{"compound": "Zn2SnSiO6", "space_group": "R3", "method": "MACE-MPA-0+D3(BJ) (machine-learned potential)", "formation energy [eV/atom]": -2.0}
{"compound": "CoPdSi4", "space_group": "P4/mmm, #123", "method": "revTPSS", "remark": "doubtful: it includes the strain energy of another functional's geometry", "formation energy [eV/atom]": -0.4}
{"compound": "Sr2FeNbO6", "space_group": "P4/mmm, #123", "method": "PBEsol", "remark": "doubtful", "formation energy [eV/atom]": -2.6}
{"compound": "YScAlN3", "space_group": "P3m1", "method": "PBE", "formation energy [eV/atom]": -1.5}
{"compound": "Bi2Te3", "space_group": "R-3m", "method": "r²SCAN", "remark": "doubtful: it includes the strain energy of another functional's geometry", "formation energy [eV/atom]": -0.2, "lab value": "formation enthalpy = -78.7 kJ/mol (hexagonal, 298 K)"}
{"compound": "Sr2GdAs6", "space_group": "P21/c", "method": "PBE+U", "formation energy [eV/atom]": -0.7}
{"compound": "PdPtSi", "space_group": "P-62m", "method": "LDA", "formation energy [eV/atom]": -0.8}
{"compound": "BaMgS2", "space_group": "R-3m, #166", "method": "PBE", "formation energy [eV/atom]": -1.6}
{"compound": "Sn3STe2", "space_group": "I4/mmm, #139", "method": "PET-MAD-S 1.6 (machine-learned potential)", "formation energy [eV/atom]": -0.3}
{"compound": "Li4RuCo3O8", "space_group": "R-3m, #166", "method": "r²SCAN", "remark": "doubtful: it includes the strain energy of another functional's geometry", "formation energy [eV/atom]": -1.6}
{"compound": "CTi2O6", "space_group": "C2, #5", "method": "revPBE", "formation energy [eV/atom]": -2.2}
{"compound": "MoPtSe4", "space_group": "Cmmm, #65", "method": "PBE", "formation energy [eV/atom]": -0.1}
{"compound": "TiNbRu4RhAl3", "space_group": "Amm2, #38", "method": "PBEsol", "formation energy [eV/atom]": -0.7}
{"compound": "InS", "space_group": "P63/mmc, #194", "system": "from an initial WZ structure", "method": "optB86b-vdW", "formation energy [eV/atom]": -0.4, "lab value": "InS (Pnnm): formation enthalpy = -33 kcal/mol, or -0.716 eV/atom (298 K)"}
{"compound": "In3As2Sb", "space_group": "I-4m2, #119", "method": "PET-MAD-S 1.6 (machine-learned potential)", "formation energy [eV/atom]": -0.3}
{"compound": "ordered Hf0.2Zr0.8N", "space_group": "I4/m, #87", "method": "PBE", "formation energy [eV/atom]": -1.8}
{"compound": "ordered In0.75Ga0.25N", "space_group": "Cm, #8", "method": "PBE", "formation energy [eV/atom]": -0.1}
{"compound": "SnGe2C", "space_group": "P3m1, #156", "method": "PET-MAD-S 1.6 (machine-learned potential)", "remark": "doubtful: it includes the strain energy of another functional's geometry", "formation energy [eV/atom]": 0.5}
{"compound": "PtCoGe", "space_group": "F-43m, #216", "method": "LDA", "remark": "doubtful: it includes the strain energy of another functional's geometry", "formation energy [eV/atom]": -0.2}
{"compound": "Al6PN5", "space_group": "P31m, #157", "method": "PBEsol", "formation energy [eV/atom]": -1.2}
{"compound": "CuZrWO6", "space_group": "P42nm, #102", "method": "PBEsol", "formation energy [eV/atom]": -2.2}
{"compound": "half-Heusler TiRuSb", "method": "rSCAN", "formation energy [eV/atom]": -0.5}
{"compound": "SnZnSe2", "space_group": "P3m1, #156", "method": "PET-OMat-S (machine-learned potential)", "formation energy [eV/atom]": -0.5}
{"compound": "CoFe", "space_group": "P2/c, #13", "method": "r²SCAN", "remark": "doubtful: it includes the strain energy of another functional's geometry", "formation energy [eV/atom]": -0.1}
{"compound": "ordered Mg0.75Zn0.25O", "space_group": "P4/mmm, #123", "method": "revPBE", "remark": "doubtful: it includes the strain energy of another functional's geometry", "formation energy [eV/atom]": -2.2}
{"compound": "Tl2Na3Ag3Se4", "space_group": "Cm, #8", "method": "AM05", "formation energy [eV/atom]": -0.5}
{"compound": "TiZrO4", "space_group": "Cmmm", "method": "LDA", "formation energy [eV/atom]": -3.6, "lab value": "TiZrO4 (orthorhombic alpha-PbO2 type, disordered, Pbcn): formation enthalpy = -2015 kJ/mol (powder, 298 K, oxide-melt solution calorimetry with tabulated oxide enthalpies)"}
{"compound": "Fe3PtNi4", "space_group": "R-3m", "method": "MACE-MPA-0 (machine-learned potential)", "formation energy [eV/atom]": -0.1}
{"compound": "AuBiSn2O6", "space_group": "Pmm2, #25", "method": "PBE", "formation energy [eV/atom]": -1.0}
{"compound": "ZrPtP2Br2", "space_group": "Pm, #6", "method": "rVV10", "formation energy [eV/atom]": -0.6}
{"compound": "Pb2ScTaO6", "space_group": "P4/mmm", "method": "r²SCAN", "formation energy [eV/atom]": -2.6}
{"compound": "HfZrRuN3", "space_group": "P-3m1, #164", "method": "PBE", "formation energy [eV/atom]": -1.0}